Calculated properties

At the HSE level, MgSnO2 (P-6m2) (cell parameters taken from MgZnO2) shows a calculated band gap of 0.00 eV.
According to TASK, PbSnO3 (P4/mbm) has a calculated band gap of 2.59 eV. Experiment gives PbSnO3 (Fd-3m) a band gap of 2.8 eV (powder, UV-vis diffuse reflectance).
At the TPSS level, TaRuIrCo (Pmmm) shows a calculated band gap of 0.00 eV.
According to HSEsol, Cr2OSI2 (Pmm2) has a calculated band gap of 1.36 eV.
At the HSE06@PBE level, ordered Cd0.25Zn0.75O (P-4m2) shows a calculated band gap of 1.78 eV. In experiments on Cd0.25Zn0.75O (alloy, P63mc), the band gap is 2.46 eV (film, near-band-edge luminescence).
At the B3LYP level, InAlN2 (P3m1) shows a calculated band gap of 2.56 eV. Experimentally, Al0.5In0.5N (alloy, wurtzite, P63mc) has an optical gap of 2.56 eV (film, sputtered on sapphire, degenerate n-type 10^20-10^21 cm-3, Burstein-Moss shifted).
According to HSE06@PBE, ordered SnS1.75Te0.25 (R3m) has a calculated band gap of 0.83 eV.
According to HSE06@PBE, HfSn3S2Se6 (P3m1) ((0001) in-plane biaxial strain of -0.8%) has a calculated band gap of 1.14 eV.
According to r²SCAN, Cd3SeTe2 (P3m1) (+1% uniaxial deformation along [0001]) has a calculated band gap of 0.67 eV.
At the PBE+D3(BJ) level, 1T-VTe2 shows a calculated band gap of 0.00 eV.
According to HSE06@PBE, ordered Ga0.875Al0.125Sb (Pmm2) has a calculated band gap of 0.79 eV.
According to HSE, Ga2S2Se (P-3m1) (cell parameters taken from Al2S2Se) has a calculated band gap of 0.00 eV.